Calculated properties

Crystal & Symmetry & Functional & Result & experiment \\
\hline
EuSr2Al2As4 & C2/c & PBE+U & a-axis length 13.56 angstrom; lattice constant b 10.55 angstrom; c 6.860 angstrom; angle between the a and c axes of the conventional cell 90.40 ° & - \\
GeHfO4 & Cmmm & DFT-PBE & a-axis length 6.591 angstrom; lattice constant b 6.719 angstrom; c 3.078 angstrom; mass per unit volume 7.678 g/cm3; mean nearest-neighbor separation 1.961 angstrom; shortest Hf–neighbor distance in the first coordination shell 2.066 angstrom & - \\
Li2AgBi & F-43m & DFT (r2SCAN) & a-axis length 6.781 angstrom; mass per unit volume 7.046 g/cm3; mean nearest-neighbor separation 2.936 angstrom; shortest Ag–neighbor distance in the first coordination shell 2.936 angstrom; longest Ag bond length in the first coordination shell 2.936 angstrom & a = 6.736 Å (diffraction) \\
Nb6AsP5 & Imm2 & DFT-PBEsol & a-axis length 3.344 angstrom; lattice constant b 9.999 angstrom; c 11.34 angstrom; mass per unit volume 6.895 g/cm3; mean nearest-neighbor separation 2.517 angstrom; shortest Nb–neighbor distance in the first coordination shell 2.482 angstrom & - \\